| compound | space group | case | method | result | expt. |
|---|---|---|---|---|---|
| BePO3F | P222_1, #17 | - | r2SCAN+rVV10 | heat of formation -2.78 eV per atom | - |
| RbTl5S3 | Cm, #8 | - | r2SCAN+rVV10 | bulk modulus 20 GPa | - |
| Sc(HF2)F2 | R3, #146 | - | DFT (r2SCAN) | heat of formation -3.36 eV per atom | - |
| C-type Er2Si2O7 | - | - | DFT (r2SCAN) | V/N 12.7 Å³ per atom | Er2Si2O7 (P21/c): volume = 12.69 Å³/atom (diffraction) |
| Co3Al | Fm-3m | - | DFT (r2SCAN) | volumetric mass density 7.48 g/cc; energy above the lowest-energy combination of other phases 43 meV atom⁻¹; E_coh 4.67 eV per atom; total DOS at the Fermi energy 0.71 per eV per atom | - |
| BaAl2Te4 | P4/nbm, #125 | temperature: 300 | Boltzmann equation in PET-MAD (on a structure that the potential relaxed and DFT didn't) | mean lattice thermal conductivity κ_L at 300 K (BTE, machine learning potential) 1.70 W m⁻¹ K⁻¹; BTE-calculated κ_latt in the direction of easiest heat flow at 300 K (ML interatomic potential) 2.70 W m⁻¹ K⁻¹; Boltzmann-transport lattice thermal conductivity κ_l along the poorest-conducting direction at 300 K from a machine-learned force field 1.30 W m⁻¹ K⁻¹; MLIP-based Boltzmann-transport lattice thermal conductivity anisotropy (highest/lowest direction) at 300 K 2.15; κ_L,avg (300 K, isotopically pure, BTE, MLIP) 1.80 W m⁻¹ K⁻¹; mean relative phonon linewidth at 300 K (BTE, machine-learning potential) 1.3 % | - |
| MgSnO3 | C2/m, #12 | - | r2SCANh | V/N 12.1 Å³ per atom | - |
| MgGeP2 | Pna2_1, #33 | - | DFT (r2SCAN) | V/N 22.1 Å³ per atom | - |